Simulation summary

crystal & space group & system & experimental value & theory & result \\
\hline
MoSi2-type PdTi$_{2}$ & - & - & a = 3.09, c = 10.054 Å (X-ray powder diffraction) & GGA-PBEsol & lattice parameter a 3.088 Å; lattice parameter c 9.787 Å; density 7.196 g/cm³; average nearest-neighbour interatomic distance 2.711 Å; shortest bond length from Pd to its first coordination sphere 2.711 Å; longest center-to-vertex distance in the Pd coordination polyhedron 2.711 Å \\
hexagonal close-packed Ru & - & at p = 6 GPa & Ru (P63/mmc) at ambient pressure: a = 2.71 Å (surface lattice constant of (0001)); Ru (hcp, P63/mmc) at ambient pressure: density = 12.2 g/cm³ (293 K) & GGA-PBEsol & lattice parameter a 2.674 Å; lattice parameter c 4.229 Å; density 12.82 g/cm³; average nearest-neighbour interatomic distance 2.618 Å; shortest bond length from Ru to its first coordination sphere 2.618 Å; longest center-to-vertex distance in the Ru coordination polyhedron 2.674 Å \\
GaSb-I & - & at p = 1 GPa & GaSb (zincblende, F-43m) at ambient pressure: a = 6.096 Å (298 K), density = 5.614 g/cm³ & GGA-PBEsol & lattice parameter a 6.071 Å; density 5.685 g/cm³; average nearest-neighbour interatomic distance 2.629 Å; shortest bond length from Sb to its first coordination sphere 2.629 Å; longest center-to-vertex distance in the Sb coordination polyhedron 2.629 Å; ΔV/V -1.831 % \\
cubic BP & - & -1% axial strain in the [111] direction & unstrained BP (cubic, F-43m): density = 2.9 g/cm³ (298 K); unstrained BP (zincblende, F-43m): a = 4.538 Å (298 K) & GGA-PBEsol & lattice parameter a 4.508 Å; density 3.029 g/cm³; average nearest-neighbour interatomic distance 1.943 Å; shortest bond length from P to its first coordination sphere 1.943 Å; longest center-to-vertex distance in the P coordination polyhedron 1.955 Å; mean transverse normal strain 0.099 % \\
antiperovskite Na$_{3}$OCl & - & - & a = 4.5 Å & r²SCAN & lattice parameter a 4.458 Å; density 2.258 g/cm³; average nearest-neighbour interatomic distance 2.413 Å; shortest bond length from Na to its first coordination sphere 2.229 Å; longest center-to-vertex distance in the Na coordination polyhedron 2.229 Å \\
GaBPSb & P3m1, #156 & biaxially strained by +2% in the (0001) plane & - & GGA-PBEsol & lattice parameter a 3.817 Å; lattice parameter c 6.241 Å; density 4.920 g/cm³; average nearest-neighbour interatomic distance 2.168 Å; shortest bond length from Ga to its first coordination sphere 2.359 Å; longest center-to-vertex distance in the Ga coordination polyhedron 2.359 Å \\
AlB2-type TiB2 & P6/mmm & - & a = 3.031, c = 3.238 Å (diffraction), density = 4.4 g/cm³ (AlB2 type (C32), 288 K) & GGA-PBEsol & lattice parameter a 3.019 Å; lattice parameter c 3.186 Å; density 4.589 g/cm³; average nearest-neighbour interatomic distance 1.949 Å \\
L12 Sn$_{3}$La & Pm$\bar{3}$m, #221 & - & a = 4.77 Å (L1_2) & GGA-PBEsol & lattice parameter a 4.733 Å; density 7.752 g/cm³; average nearest-neighbour interatomic distance 3.347 Å; mean separation ⟨d⟩ between lanthanum and its 12 closest neighbors 3.347 Å \\
RbO3I & R3m & - & a = 6.413 Å, density = 4.56 g/cm³ & GGA-PBEsol & lattice parameter a 6.298 Å; lattice parameter c 7.794 Å; density 4.844 g/cm³; average nearest-neighbour interatomic distance 2.077 Å; mean separation ⟨d⟩ between iodine and its 3 closest neighbors 1.835 Å \\
GeSi7 & P3m1 & - & - & GGA-PBEsol & lattice parameter a 3.844 Å; lattice parameter c 12.71 Å; density 2.748 g/cm³; average nearest-neighbour interatomic distance 2.358 Å \\
Al$_{2}$AgTi & P3m1, #156 & - & - & r²SCAN & lattice parameter a 2.872 Å; lattice parameter c 9.196 Å; density 5.299 g/cm³; average nearest-neighbour interatomic distance 2.797 Å \\
antifluorite Li$_{2}$S & - & - & a = 5.7 Å (fluorite), density = 1.63 g/cm³ (fluorite, X-ray) & GGA-PBEsol & lattice parameter a 5.655 Å; density 1.688 g/cm³; average nearest-neighbour interatomic distance 2.449 Å \\